niobium zirconium nitride (NbZrN2) (space group P-6m2, hexagonal) / PBEsol (remark: without LO-TO splitting) / highest zone-center phonon 654 cm⁻¹
CrF4OSr (space group Fdd2, orthorhombic) / PBE+U / magnetic moment 0.29 μB per atom
strontium iron niobate (space group P4/mmm, tetragonal) / r2SCAN / lattice constant a 3.964 Å / lattice constant c 8.057 Å / density 5.508 g/cm³ / mean distance to the nearest neighbour 2.109 Å
tetragonal strontium titanate, -3% biaxial strain in the (001) plane / PBE / volume 11.8 Å³ per atom; vs observed: unstrained SrTiO3 (I4/mcm): volume = 11.84 Å³/atom (diffraction)
wurtzite GaAs (space group P63mc), -1% biaxial strain in the (10-10) plane / PBE (remark: without LO-TO splitting) / highest zone-center phonon 263 cm⁻¹; vs observed: GaAs (P63mc): highest zone-centre phonon = 267 cm⁻¹ (nanostructure, Raman scattering at room temperature)
ordered Mo0.75W0.25Te2 (space group Imm2, orthorhombic), +2% biaxial strain in the (010) plane, other dimensions held / r²SCAN+rVV10 / hole mass (harmonic mean over directions) 1.203 m_e / mean in-plane stress, positive in tension 2.993 GPa
ilmenite cadmium metastannate, +3% uniaxial strain along [0001], other dimensions held / LDA (remark: doubtful) / hole mass (harmonic mean over directions) 2.333 m_e
Ag5AsS4 (space group Cmc21, orthorhombic) / WC / calculated band gap 0.71 eV
intermetallic LuAu3Al7 (space group R-3c, rhombohedral), -0.5% uniaxial strain along [11-20] / r2SCAN / lattice constant a 8.015 Å / lattice constant c 20.91 Å / density 8.203 g/cm³ / mean distance to the nearest neighbour 2.626 Å / shortest distance from Lu to its first shell of neighbours 3.205 Å / longest distance from Lu to its first shell of neighbours 3.348 Å; vs observed: unstrained LuAu3Al7 (R-3c): a = 7.991, c = 20.913 Å (diffraction)
Cd6S3Se2Te (space group P31m, trigonal), +1.5% uniaxial strain along [1-100] / PET-OMAD-S (machine-learned potential) / energy relative to the unstrained cell 0.719 meV/atom / uniaxial stress, positive in tension 0.597 GPa
intermetallic Y3VAu5 (space group R-3, rhombohedral) / PBE / largest spin moment on one atom 2.200 μB
GeO8Ti3 (space group P2/m, monoclinic) / PBEsol / electron effective mass 0.77 electron masses
hafnium carbide (Hf3C2) (space group P63/mmc, hexagonal), at 3 GPa / rVV10 / density of states within about 0.2 eV of the Fermi level 0.272 states/eV per atom
Zn2SnGeO6 (space group R3) / MACE-MPA-0+D3(BJ) (machine-learned potential) / formation energy -1.73 eV per atom
ordered Cd0.5Zn0.5Se (space group R3m, rhombohedral) / HSE06@PBE / calculated smallest direct gap 1.615 eV; vs observed: Cd0.5Zn0.5Se (alloy, F-43m): band gap = 2.1 eV (experimental value quoted from Adachi's 2009 compilation)
tin molybdenum selenide (SnMoSe4) (space group P-3m1, trigonal) / optB88-vdW / volume 24.0 Å³ per atom
MoSeTaTe3, free-standing 2D crystal, +1% uniaxial strain in its plane, at right angles to a shortest lattice vector / rev-vdW-DF2 / density of states within about 0.2 eV of the Fermi level 0.763 states/eV per atom / energy relative to the unstrained cell 0.855 meV/atom / uniaxial stress, positive in tension 0.754 N/m
wurtzite indium phosphide (space group P63mc, hexagonal), -1% biaxial strain in the (0001) plane / PET-OMAD-S+D3(BJ) (machine-learned potential) / lowest optical phonon at the zone centre (negative if imaginary) 49.39 cm⁻¹
LiCu3Al4O8 (space group C2) / r2SCAN / calculated smallest direct gap 1.744 eV
Ir2NiRuAl4 (space group Cmmm) / PBEsol / formation energy -0.84 eV per atom
SnGeTe2 (space group R-3m) / SevenNet-l3i5 (machine-learned potential) / formation energy -0.18 eV per atom
intermetallic V12AlSn3 (space group Pmmm, orthorhombic), +2.25% biaxial strain in the (100) plane / SCAN / density of states within about 0.4 eV of the Fermi level 1.134 states/eV per atom
selenium (space group P3121, trigonal), +1% biaxial strain in the (0001) plane / PBE+D3(BJ) / energy relative to the unstrained cell 0.351 meV/atom / mean in-plane stress, positive in tension 0.288 GPa
lithium niobate (space group Cmcm, orthorhombic) / SCAN / volume 14.1 Å³ per atom; vs observed: LiNbO3 (R3c): volume = 10.55 Å³/atom (diffraction)
CaGaGeH (space group P3m1, trigonal) / PET-OMAD-S (machine-learned potential) / volume 16.9 Å³ per atom; vs observed: volume = 17.90 Å³/atom (diffraction)
cobalt (space group Fm-3m, cubic) / LAK / density of states within about 0.2 eV of the Fermi level 0.627 states/eV per atom / mean Fermi velocity 5.371 10⁵ m/s / spin polarisation near the Fermi level -60.96 % / largest spin moment on one atom 1.984 μB; vs observed: Co (cubic close-packed (fcc), nanocrystalline, Fm-3m): ordered moment = 1.8 μB (film, 21.6 nm, for Co, 300 K, SQUID magnetometry)
NaSb2Te4Tl (space group C2/m, monoclinic) / PBEsol / hole mass (harmonic mean over directions) 0.151 m_e
BN (space group P-6m2), at 0.5 GPa / rev-vdW-DF2 / volume 8.7 Å³ per atom; vs observed: BN (F-43m) at ambient pressure: volume = 5.91 Å³/atom (diffraction)
ordered GeS0.5Se0.5 (space group Pmm2, orthorhombic) / GLLB-SC / electron effective mass 0.13 electron masses
intermetallic Fe3CoNi8 (space group Pmmm, orthorhombic), -0.75% biaxial strain in the (100) plane / PBEsol / density of states within about 0.4 eV of the Fermi level 0.838 states/eV per atom / spin polarisation near the Fermi level -53.89 % / largest spin moment on one atom 2.794 μB / energy relative to the unstrained cell 1.093 meV/atom / mean in-plane stress, positive in tension -2.255 GPa
CO4Sn (space group P21, monoclinic) / PBE / volume 11.9 Å³ per atom
In2NP (space group P3m1, trigonal), on the lattice of In2NAs / PBEsol / mean distance to the nearest neighbour 2.300 Å / mean distance from the P site to its 4 nearest neighbours 2.529 Å